CoGe₄Ni₂Ru (space group Pm, #6)
functional: MACE-MPA-0 (machine-learned potential)
bulk modulus B: 137 GPa

ordered Ge₁.₅Si₁.₅N₄ (space group C2, #5)
functional: SevenNet-l3i5 (machine-learned potential)
bulk modulus B: 211 GPa

GeSb₇ (space group R3m, #160)
functional: GGA-PBE
bulk modulus B: 32 GPa

ordered GaP₀.₇₅As₀.₂₅ (space group Cm, #8)
functional: r²SCAN+D3(BJ)
bulk modulus B: 87 GPa

PtSiV (space group F4̄3m, #216), cell parameters taken from VRuSi
functional: PET-OMat-S (machine-learned potential)
bulk modulus B: 200 GPa

AlB2N2P (space group P3m1)
functional: GGA-PBEsol
bulk modulus B: 213 GPa

Al₄As₅Ga₂N (space group P3m1, #156)
functional: GFN1-xTB (tight binding)
remark: doubtful: the cell is unstable against strain in DFT
bulk modulus B: 67 GPa

LaPd₅ (space group P6/mmm, #191)
functional: MACE-MPA-0 (machine-learned potential)
bulk modulus B: 115 GPa

vanadium diselenide (space group P3̄m1, #164)
functional: PBE+D3(BJ)
remark: not the ground state
bulk modulus B: 40 GPa
experiment: bulk modulus = 46.5 GPa (1T trigonal, 300 K, high-pressure powder x-ray diffraction)

Ge₃S₂Se (space group P3̄m1, #164)
functional: GGA-PBEsol
bulk modulus B: 70 GPa

AgNi₂Sn (space group Fm3̄m, #225)
functional: PET-OMat-S (machine-learned potential)
bulk modulus B: 133 GPa

BMg₆NZn₂ (space group P4/mmm, #123)
functional: r²SCAN
bulk modulus B: 62 GPa